Crystal  Space group  System  Functional  Remark  Result  experiment
wurtzite AlAs (10-10)  -  6.9 Å thick layer  rev-vdW-DF2  -  electron affinity (EA) 3.90 eV  AlAs (F-43m): electron affinity = 3.5 eV (300 K)
WTa (100)  C2/m, no. 12  16.0 Å thick layer  PW91  -  electron work function 4.06 eV  -
NbTi3  I4/mmm, no. 139  -  DFT-PBE  -  a 3.984 angstrom; unit-cell edge length c 8.844 angstrom; density 5.594 g cm⁻³; ⟨dNN⟩ 2.817 angstrom; separation of the closest pair of atoms 2.817 angstrom  -
Al2In2As3Sb  Pmm2, no. 25  -  DFT (LDA)  doubtful  orientationally averaged effective hole mass (harmonic average) 0.098 m_e  -
HgCd5S3Te3  P3m1, no. 156  Te-site Sb (site 2 of 3), 1 of 9 replaced  DFT-PBEsol  -  a 4.324 angstrom; unit-cell edge length c 21.59 angstrom; average bond length at the dopant site (4 nearest neighbors) 2.731 angstrom; relative change in volume per atom -0.217 %  -
NiFe2 (110)  Cmme, no. 67  3.5 Å thick layer  DFT (LDA)  doubtful: the cell's symmetry or starting geometry may have kept it from a lower structure  electron work function 4.39 eV  -
VMoSSe3  P3m1, no. 156  -1% biaxial strain in the (0001) plane  PBE+D3(BJ)  -  a 3.216 angstrom; unit-cell edge length c 12.37 angstrom  -
TiO2(B)  C2/m  (110) surface, 10.7 Å film  DFT-PBEsol  -  E_vac − E_VBM 7.34 eV  TiO2 (P42/mnm): ionisation energy = 8 eV ((110) face)
ordered GaP0.25As0.75 (010)  Cm, no. 8  8.0 Å thick layer  DFT-PBEsol  -  specific surface energy 0.71 J/m2  -
Al3As2Sb  Imm2  -  DFT-PBEsol  doubtful  orientationally averaged effective hole mass (harmonic average) 0.214 m_e  -
rock-salt TiN  Fm-3m  -  WC  -  near-Fermi-level density of states (DOS, window half-width ≈ 0.2 eV) 0.404 states/eV per atom; avg. Fermi velocity vF 7.309 10⁵ m/s  -
IrGe (001)  Pnma, no. 62  9.4 Å thick layer  rev-vdW-DF2  -  specific surface energy 1.69 J/m2  -